Computed values

Bi$_{3}$SbTe$_{6}$ (Cm, No. 8), free-standing 2D crystal, 2-layer | PBE+D3 (remark: doubtful) | electron affinity 4.4 eV
Pb$_{2}$SSe(110) (P2/m, No. 10), film thickness 11.0 Å | DFT-PBEsol | electron affinity 4.2 eV
SnO$_{2}$ (tin dioxide) (P4$_{2}$/nmc, No. 137), (100)-oriented surface, film thickness 7.2 Å | hybrid DFT (HSE06) | electron affinity 6.1 eV; vs measured: SnO2 (P42/mnm): electron affinity = 4.8 eV
scheelite-type SrMoO4 (I41/a), (001) surface, 9.1 Å film | DFT-PBE | electron affinity 3.5 eV
Zn$_{2}$SSe(11-20) (R3m, No. 160), film thickness 3.9 Å | DFT-PBEsol | electron affinity 3.3 eV
PbSb2O6-type CaSb2O6 (P-31m), (11-20) surface, 10.6 Å film | DFT-PBE | electron affinity 5.3 eV
SiC (P63/mmc), (10-10) surface, 5.0 Å film | DFT-PBE | electron affinity 5.7 eV; vs measured: SiC (4H, P63mc): electron affinity = 3.7 eV (approximate)
β-indium monoselenide, free-standing 2D crystal, 3-layer | revPBE+D3 | electron affinity 4.5 eV; vs measured: InSe (layered, R3m): electron affinity = 4.45 eV (few layers)
AlGaAsSb(11-20) (P3m1, No. 156), film thickness 6.3 Å | DFT (LDA) | electron affinity 4.8 eV
Al$_{2}$Ga$_{3}$As$_{3}$Sb$_{2}$(100) (I-4m2, No. 119), film thickness 4.2 Å | DFT (LDA) | electron affinity 4.1 eV
InS (indium monosulfide) (P6$_{3}$/mmc, No. 194), free-standing 2D crystal, 4-layer | PBE0@PBE | electron affinity 4.2 eV
Sb$_{2}$OS$_{2}$ (antimony oxysulfide) (C2/m, No. 12), free-standing 2D crystal, 2-layer | optB88-vdW | electron affinity 3.8 eV
wurtzite zinc oxide(10-10) (P6$_{3}$mc, No. 186), film thickness 8.4 Å | DFT-PBE | electron affinity 4.7 eV; vs measured: electron affinity = 4.6 eV ((10-10) face)
HfC (hafnium carbide) (P6$_{3}$/mmc, No. 194), (0001)-oriented surface, film thickness 11.6 Å | WC | electron affinity 3.7 eV
Zr2SnPtS8 (C2/m), sheet, 2 layers | PBE+D3(BJ) | electron affinity 5.2 eV
MgCdTe$_{2}$(11-20) (P3m1, No. 156), film thickness 6.9 Å | DFT (LDA) | electron affinity 3.5 eV
TiO2(B) (C2/m), (110) surface, 3.6 Å film | DFT-PBEsol | electron affinity 4.3 eV; vs measured: TiO2 (phase not stated): electron affinity = 4.8 eV (single crystal, (110) face, derived from measured work function minus bulk Fermi level depth, UPS and conductivity)
Al$_{2}$GaInN$_{4}$(010) (Cm, No. 8), film thickness 4.8 Å | PBE0@PBE | electron affinity 3.5 eV
PbSb$_{2}$O$_{6}$ (lead metaantimonate) (P-31m, No. 162), (11-20)-oriented surface, film thickness 10.8 Å | DFT-PBEsol | electron affinity 5.0 eV
diamond cubic Si (Fd-3m), (111) surface, 9.4 Å film, hydrogen-capped | hybrid DFT (HSE06) | electron affinity 3.4 eV
TlKCl$_{2}$(10-10) (P-3m1, No. 164), film thickness 11.2 Å | PBE+D4 | electron affinity 2.4 eV
Mo$_{3}$SeS$_{5}$, free-standing 2D crystal | DFT-PBE (remark: doubtful) | electron affinity 4.3 eV
SiGe(11-20) (P3m1, No. 156), H-terminated 7.9 Å slab | rev-vdW-DF2 | electron affinity 3.4 eV
Bi2Sb2Se2STe3, sheet | PW91 (remark: doubtful) | electron affinity 4.8 eV
WMoS4, sheet | DFT (r2SCAN) | electron affinity 4.3 eV
GeTe (germanium telluride), neutral vacant Te site in a sheet, 36 atoms/cell | hybrid DFT (HSE06) | electron affinity 3.7 eV
CdZn2S2Se (P3m1), (11-20) surface, 5.9 Å film | vdW-DF | electron affinity 3.7 eV
2H-aluminum phosphide(11-20), film thickness 13.5 Å | HSE06@PBE | electron affinity 3.7 eV
PbF2 (P212121), (001) surface, 16.1 Å film | DFT-PBE | electron affinity 2.3 eV
wurtzite GaP (P63mc), (10-10) surface, 10.0 Å film | DFT-PBE | electron affinity 3.9 eV; vs measured: GaP (cubic, F-43m): electron affinity = 3.8 eV
Cu2O (Pn-3m), (111) surface, 5.0 Å film | DFT-PBE | electron affinity 4.5 eV; vs measured: Cu2O (cuprite, Pn-3m): electron affinity = 3.1 eV (300 K, approximate)
rutile germania(101) (P4$_{2}$/mnm, No. 136), film thickness 4.8 Å | DFT (r2SCAN) | electron affinity 4.4 eV